DFT-HSE06 gives NiO$_{9}$P$_{2}$VZn (Pnma, no. 62) a maximum absolute site-projected moment within Ni spheres of 1.71 μB and a maximum absolute site-projected moment within V spheres of 0.77 μB.
DFT-HSE06 predicts that F$_{6}$FeInRb (C2, no. 5) has a maximum absolute site-projected moment within Fe spheres of 3.51 μB.
DFT-HSE06 gives O$_{7}$SrV$_{3}$ (Pmmn, no. 59) a maximum absolute site-projected moment within V spheres of 0.71 μB.
DFT-HSE06 predicts that CuVCl4 (P2/m) has a maximum absolute site-projected moment within V spheres of 2.33 μB, a maximum absolute site-projected moment within Cu spheres of 0.54 μB and a maximum absolute site-projected moment within Cl spheres of 0.12 μB.
DFT-HSE06 predicts that double perovskite Ba$_{2}$MnMoO$_{6}$ has a maximum absolute site-projected moment within Mn spheres of 4.23 μB. As measured, it has an ordered moment of 3.87 μB (for Mn, 1.5 K, neutron powder diffraction).
DFT-HSE06 gives C$_{14}$H$_{13}$CuN$_{3}$OS (P-1, no. 2) a maximum absolute site-projected moment within Cu spheres of 0.70 μB.
DFT-HSE06 gives Ba$_{5}$Ca$_{2}$O$_{15}$Ta$_{3}$ (I4/m, no. 87) a maximum absolute site-projected moment within O spheres of 0.21 μB.
DFT-HSE06 gives F$_{6}$FeGe$_{2}$ (C2/c, no. 15) a maximum absolute site-projected moment within Fe spheres of 3.51 μB.
DFT-HSE06 gives Ca$_{3}$EuMn$_{2}$O$_{8}$ (P4mm, no. 99) a maximum absolute site-projected moment within Eu spheres of 6.12 μB and a maximum absolute site-projected moment within Mn spheres of 2.95 μB.
DFT-HSE06 gives As$_{2}$Cu$_{2}$MnO$_{8}$ (P-1, no. 2) a maximum absolute site-projected moment within Mn spheres of 4.23 μB and a maximum absolute site-projected moment within Cu spheres of 0.76 μB.
DFT-HSE06 predicts that La$_{3}$MgO$_{12}$Ti$_{4}$ (P1, no. 1) has a maximum absolute site-projected moment within Ti spheres of 0.63 μB.
DFT-HSE06 gives CuLaO$_{3}$Rb (C2/m, no. 12) a maximum absolute site-projected moment within Cu spheres of 0.63 μB.